Computed values

Task: estimate the AM05 result for ordered LiTa0.5Nb0.5O3 (R3, no. 146) (superlattice with a 2 + 2 repeat).
Answer: V/N 11 Å³ per atom

Task: estimate the DFT-PBE result for TaNbPSbS2 (Cm, no. 8) (superlattice with a 1 + 1 repeat).
Answer: V/N 19 Å³ per atom

Task: estimate the DFT-r2SCAN result for Pd (Fm-3m).
Answer: V/N 15 Å³ per atom
Experimentally, it has a volume of 14.75 Å³/atom (diffraction).

Q: What does DFT-PBE give for YLuO3 (P-3m1, no. 164) (superlattice with a 2 + 2 repeat)?
A: The V/N is 13 Å³ per atom.

Q: What does SevenNet-l3i5 (machine-learned potential) give for Ta2NbVC4 (P-6m2, no. 187) (superlattice with a 2 + 2 repeat)?
A: The V/N is 11 Å³ per atom.

Q: What does DFT-PBEsol give for ordered Cd0.25Hg0.25Zn0.5S0.5Se0.5 (P3m1, no. 156) (superlattice with a 1 + 1 repeat)?
A: The V/N is 24 Å³ per atom.

Q: What does CHGNet 0.3.0 (machine-learned potential) give for hcp iridium?
A: The V/N is 15 Å³ per atom.
Measurements on Ir (Fm-3m) find a volume of 14.15 Å³/atom (diffraction).

Task: estimate the DFT-PBEsol result for ordered Ba0.5Sr0.5Al4 (P4/mmm, no. 123) (superlattice with a 1 + 1 repeat).
Answer: V/N 22 Å³ per atom

Task: estimate the PET-OMat-S (machine-learned potential) result for ordered Zn0.5Cd0.5Se0.5Te0.5 (P3m1, no. 156) (superlattice with a 4 + 4 repeat).
Answer: V/N 30 Å³ per atom

Task: estimate the PBE+D3(BJ) result for TiSnSe4 (P3m1, no. 156).
Answer: V/N 23 Å³ per atom

Q: What does revPBE+D3(BJ) give for ordered LiBr0.5Cl0.5 (R-3m, no. 166) (superlattice with a 2 + 2 repeat)?
A: The V/N is 18 Å³ per atom.

Task: estimate the PET-MAD-S 1.6 (machine-learned potential) result for ordered ZnTe0.25S0.25Se0.5 (P3m1, no. 156) (superlattice with a 2 + 2 repeat).
Answer: V/N 23 Å³ per atom